HSE06 run on PbHfCl6 in P-31c finished: calculated E_g (direct) = 4.43 eV
HSE06 run on CuBr in R3m finished: calculated E_g (direct) = 2.35 eV; vs measured: CuBr (zincblende, F-43m): band gap = 2.99 eV
r2SCANh run on HfW2O8 in No. 3 finished: calculated E_g (direct) = 4.43 eV, calculated E_g^SOC = 4.19 eV, ρ_calc = 7.98 g/cm^3, decomposition energy (negative if stable) = 58 meV/atom
r2SCAN run on BiCdS2Br in C2/m finished: calculated E_g (direct) = 2.15 eV
HSE06 run on RbCd4As3 in No. 166 finished: calculated E_g (direct) = 0.06 eV
HSE06 run on KHfIO6 in P4/nmm finished: calculated E_g (direct) = 3.75 eV
HSE06 run on ordered Ba0.5Sr0.5SiO3 in No. 4 finished: calculated E_g (direct) = 6.42 eV
HSE06 run on LuTaO4 in I41/a finished: calculated E_g (direct) = 6.15 eV
HSE06 run on cotunnite-type ZrO2 in Pnma finished: calculated E_g (direct) = 4.49 eV, ρ_calc = 6.82 g/cm^3, decomposition energy (negative if stable) = 112 meV/atom; vs measured: ZrO2 (monoclinic, P21/c): smallest direct gap = 5.3 eV (electron energy loss spectroscopy); ZrO2 (phase not stated): density = 5850 kg/m³, or 5.85 g/cm³
r2SCAN run on KMn(SeO4)2 in P-1 finished: calculated E_g (direct) = 1.27 eV
HSE06 run on K2Sr2NCl3 in R-3m finished: calculated E_g (direct) = 2.75 eV
HSE06 run on Li3ScBi2 in No. 122 finished: calculated E_g (direct) = 1.68 eV
r2SCAN+U+rVV10 run on Ni3MnCl8 in No. 166 finished: calculated E_g (direct) = 2.59 eV
HSE06 run on 2H-LiNbSe2 finished: calculated E_g (direct) = 1.70 eV
HSE06 run on YAgSe2 in P212121 finished: calculated E_g (direct) = 2.05 eV
HSE06 run on Ag2ZnSnTe4 in I-42m finished: calculated E_g (direct) = 0.42 eV
r2SCAN0 run on CsB2F7 in No. 7 finished: calculated E_g (direct) = 11.64 eV, ρ_calc = 2.86 g/cm^3, decomposition energy (negative if stable) = -5 meV/atom
HSE06 run on TcF4 in No. 43 finished: calculated E_g (direct) = 3.96 eV
r2SCAN+U+rVV10 run on WIF2 in No. 63 finished: calculated E_g (direct) = 2.99 eV
HSE06 run on Sr5Pb2S2I10 in No. 156 finished: calculated E_g (direct) = 2.21 eV
HSE06 run on high-temperature cubic RbClO4 finished: calculated E_g (direct) = 7.16 eV
HSE06 run on NbICl3 in No. 44 finished: calculated E_g (direct) = 0.78 eV
HSE06 run on ScAlCO in R-3m finished: calculated E_g (direct) = 2.42 eV
r2SCAN+U run on RbFe2F7 in No. 127 finished: calculated E_g (direct) = 3.90 eV